| crystal | symmetry | case | theory | remark | highest optical phonon frequency at Γ [1/cm] | observed |
|---|---|---|---|---|---|---|
| TiPtGe | No. 186 | - | DFT-HSE06 | without LO-TO splitting | 273 | - |
| TiSnPtSe6 | No. 156 | biaxially strained by +1.2% in the (0001) plane | rVV10 | without LO-TO splitting | 241 | - |
| LiTaOsPb | No. 216 | - | PET-OMat-S+D3(BJ) (machine-learned potential) | without LO-TO splitting | 385 | - |
| La6BiO12 | R-3 | - | MACE-MPA-0 (machine-learned potential) | without LO-TO splitting | 566 | - |
| Pb4SnSSe4 | No. 160 | - | DFT-r2SCAN | without LO-TO splitting | 204 | - |
| PoO2 | Fm-3m | - | DFT-HSE06 | without LO-TO splitting | 478 | - |
| Ta4V3 | P6/mmm | - | DFT-PBEsol | without LO-TO splitting | 301 | - |
| La3AuS6 | P-1 | -1.2% biaxial strain in the (001) plane | PET-OMat-S (machine-learned potential) | without LO-TO splitting | 335 | - |
| ordered Ba0.5Ca0.5 | No. 221 | - | PET-OMAD-S (machine-learned potential) | without LO-TO splitting | 125 | - |
| Nb3Al5 | No. 65 | - | PET-OMAD-S (machine-learned potential) | without LO-TO splitting | 336 | - |
| Sr2CaTe3 | P-3m1 | - | PET-OMAD-S (machine-learned potential) | without LO-TO splitting | 201 | - |
| Al2B2N2SbAs | No. 8 | at the lattice parameters of Ga2B2N2SbAs | DFT-PBEsol | without LO-TO splitting | 808 | - |
| CsPtH2 | Cmcm | - | DFT-PBEsol | without LO-TO splitting | 1649 | - |
| ordered Sn0.25Ge0.25Si0.5O2 | No. 35 | - | PET-MAD-S 1.6 (machine-learned potential) | without LO-TO splitting | 891 | - |
| Au2HgSiTe4 | I-42m | - | PBEsol+U | without LO-TO splitting | 324 | - |
| zirconium(IV) sulfide (ZrS2) | No. 166 | - | r2SCAN+D3(BJ) | without LO-TO splitting | 327 | ZrS2 (1T trigonal (phase I), P-3m1): highest zone-centre phonon 332.7 cm⁻¹ (powder, Raman scattering) |